First-principles data

| compound | symmetry | case | method | result | observed |
|---|---|---|---|---|---|
| L21 Ru2FeSn | - | - | DFT-PBEsol | DOS within ~0.2 eV of E_F 0.654 states/eV per atom; Fermi velocity averaged over the Fermi surface 3.414 10⁵ m/s; spin polarization near the Fermi level 56.62 %; maximum local spin moment 3.066 μ_B | ordered moment 3.16 μB (for Fe, 15 K, neutron powder diffraction) |
| Zn6SSe5 | P1 | neutral S-on-Zn antisite (site 3 of 6), 24-atom cell, from the pure elements | PET-OMat-S (machine-learned potential) | energy of formation 3.47 eV | - |
| orthorhombic manganese monophosphide | Pnma | (001)-oriented surface, 11.7 Å film | DFT (r2SCAN) | magnetic moment 1.13 μ_B/atom | - |
| B33 ZrNi | Cmcm | (110) surface, 12.5 Å film | DFT-PBE | DOS within ~0.2 eV of E_F 0.859 states/eV per atom | - |